DFT results

Task: estimate the DFT (r2SCAN) result for In2Al2NSb3 (space group P3m1).
Answer: lattice constant a 4.222 Å, lattice constant c 14.04 Å, density 5.079 g/cm³ and mean distance to the nearest neighbour 2.487 Å

Q: What does DFT (r2SCAN) give for TiAgAl2 (space group P4mm)?
A: The lattice constant a is 2.968 Å, the lattice constant c is 7.381 Å, the density is 5.356 g/cm³ and the mean distance to the nearest neighbour is 2.722 Å.

Task: estimate the DFT (r2SCAN) result for Y2Sc2AlN5 (space group R3m).
Answer: lattice constant a 3.248 Å, lattice constant c 39.55 Å, density 5.029 g/cm³ and mean distance to the nearest neighbour 2.273 Å

Q: What does DFT (r2SCAN) give for MnP-type WP (space group Pnma)?
A: The lattice constant a is 5.737 Å, the lattice constant b is 3.267 Å, the lattice constant c is 6.207 Å, the density is 12.27 g/cm³, the mean distance to the nearest neighbour is 2.461 Å and the shortest distance from W to its first shell of neighbours is 2.461 Å.
Measurements on it find a = 5.722, b = 3.243, c = 6.211 Å (MnP-type orthorhombic, 300 K, Pnma setting, powder X-ray diffraction, on the paper's own axes) and a density of 12.3 g/cm³ (MnP-type).